DFT results

Within HSE, a random alloy of BaAgP0.233Sb0.767 in P63/mmc is found to have a computed band gap of 0.58 eV. Within r²SCAN, Be2Ge2AsP3 in No. 5 is found to have a computed band gap of 1.03 eV. Within r2SCAN+rVV10, CrTiS4 in No. 12 is found to have a computed band gap of 0.00 eV. When SbAs (R3m) is measured, the band gap is 0 eV (metallic, no gap). Within r2SCAN+rVV10, SbAs in R3m is found to have a computed band gap of 0.00 eV. Within r²SCAN, Ca4Ru2O9 in No. 14 is found to have a computed band gap of 1.29 eV. Within HSE, a random solid solution of Sn0.939Si0.061Se2 in No. 164 is found to have a computed band gap of 1.24 eV. A random solid solution of BN0.75P0.25 in No. 11 was studied in HSE (remark: The cell didn't keep the structure that is given, since its atoms moved up to 1.9 Å from their sites and it was strained by 19%, so its values are those of a distorted form), where its computed band gap equals 3.56 eV. Within HSE, a random solid solution of Ni0.75Ca0.25Nb2O6 in No. 60 is found to have a computed band gap of 4.36 eV. A random solid solution of Be0.967V0.033Te in No. 216 was studied in HSE, where its computed band gap equals 1.93 eV. A random alloy of Cu0.625Ag0.375AlSe2 in I-42d was studied in HSE, where its computed band gap equals 2.21 eV. A random alloy of B0.933In0.067P in P63mc was studied in HSE, where its computed band gap equals 1.72 eV. Within HSE, a random alloy of NiW0.25Mo0.75O4 in P2/c is found to have a computed band gap of 3.37 eV. In the lab, ZnSe0.5Te0.5 (alloy, F-43m) shows a band gap of 2.3 eV. Zn2TeSe in P-4m2 was studied in r2SCAN+rVV10, where its computed band gap equals 1.47 eV. A random alloy of ZnV0.5Cr1.5O4 in Fd-3m was studied in HSE, where its computed band gap equals 3.08 eV. Within HSE, a random solid solution of Sc0.2In1.8Ge2O7 in No. 12 is found to have a computed band gap of 4.02 eV. Within r²SCAN, perovskite CaFeO3 in No. 62 is found to have a computed band gap of 0.00 eV.